{"compound": "DyCuOSe", "space_group": "#129", "method": "HSE", "remark": "4f levels left out", "theoretical lowest direct bandgap [eV]": 2.50}
{"compound": "Li2ZnGa", "space_group": "#216", "method": "r²SCAN", "r2SCAN square-wire resistivity ρ (w = 8 nm, T = 300 K) [micro-ohm cm]": 18.8}
{"compound": "Cd4P5I", "space_group": "I-4", "method": "r²SCAN", "atomic volume [Å³/atom]": 25}
{"compound": "KCuCdTe2", "space_group": "#119", "method": "r2SCAN+rVV10", "ΔE_f [eV per atom]": -0.6}
{"compound": "Ba2HfTiO6", "space_group": "Fm-3m", "method": "r²SCAN", "maximum zone-center phonon frequency without the nonanalytic correction [1/cm]": 786, "position of the strongest Raman peak between 700 and 1400 cm⁻¹ [1/cm]": 786, "differential Raman cross-section per unit volume of the most intense peak between 700 and 1400 cm⁻¹ [10⁻⁹ per cm and steradian]": 61.4, "total Raman dS/dΩ (non-LO modes, 700–1400 cm⁻¹) [10⁻⁹ per cm and steradian]": 61.4, "area of the most intense Raman band in the 700–1400 cm⁻¹ range as a percentage of the full-spectrum area [%]": 60}
{"compound": "K2Zr(BO3)2", "space_group": "#166", "method": "r2SCAN, averaged at 300 K", "average effective mass of holes [mₑ]": 1.82}
{"compound": "Zn2(NH2)F3", "space_group": "#5", "method": "r2SCAN+rVV10", "ΔE_f [eV per atom]": -1.6}
{"compound": "tetrarooseveltite (BiAsO4)", "expt.": "density = 7.64 g/cm³ (tetrarooseveltite, scheelite type, from X-ray cell)", "method": "r²SCAN", "ρ [g cm⁻³]": 7.61, "energy relative to competing phases [meV atom⁻¹]": -136, "cohesive energy E_c [eV per atom]": 4.18}
{"compound": "Pd3InBiSe2", "space_group": "#166", "method": "r²SCAN", "ρ [g cm⁻³]": 9.22, "cohesive energy E_c [eV per atom]": 3.54, "total DOS at the Fermi energy [per eV per atom]": 0.473}
{"compound": "CaRu2Al2B", "space_group": "#123", "method": "r²SCAN", "net magnetization [μB/atom]": 0.0}
{"compound": "NaMgPd2", "space_group": "#123", "method": "GGA-PBE", "net magnetization [μB/atom]": 0.0}
{"compound": "Zr3InC", "space_group": "#221", "method": "r²SCAN", "ΔE_f [eV per atom]": -0.6}
{"compound": "ZnB2N2", "space_group": "P-3m1", "method": "r2SCAN+rVV10", "optical transmission window width above the lowest-energy plasmon [eV]": 0.32, "width of the energy window where the principal components of Re ε differ in sign [eV]": 1.46, "chroma C*": 21, "CIE 1976 lightness (L*)": 52, "CIE a*": -8, "b* value": -20}
{"compound": "MgIn2Cl4", "space_group": "I4/mmm", "method": "r2SCAN+rVV10", "net magnetization [μB/atom]": 0.0}
{"compound": "HF", "space_group": "#36", "method": "PBEsol, harmonic", "PBEsol frequency of the lowest zone-center optical mode (imaginary given as negative) [1/cm]": 57, "ω_max(Γ) (PBEsol, no NAC) [1/cm]": 2789, "PBEsol-calculated frequency of the lowest-lying cell-doubling phonon (negative for an unstable mode) [1/cm]": 20, "GGA-PBEsol frequency of the leading phonon instability (negative, 0 if absent) [1/cm]": 0, "ω_max (PBEsol phonons) [1/cm]": 2929, "mean vibrational frequency calculated with the PBEsol functional [1/cm]": 854}
{"compound": "FeO(OH)", "space_group": "R3m", "expt.": "FeO(OH) (Pnma): ordered moment = 4.45 μB (powder, for Fe, neutron diffraction); FeO(OH) (goethite, Pnma): saturation magnetisation = 0.0025 T (weak parasitic ferromagnetism, approximate)", "method": "r2SCAN+rVV10", "maximum magnetic moment on an individual atom [μB]": 3.83, "saturation magnetic polarisation J_s [T]": 0.00, "E(lowest non-FM order) − E(FM) [meV per magnetic atom]": -86}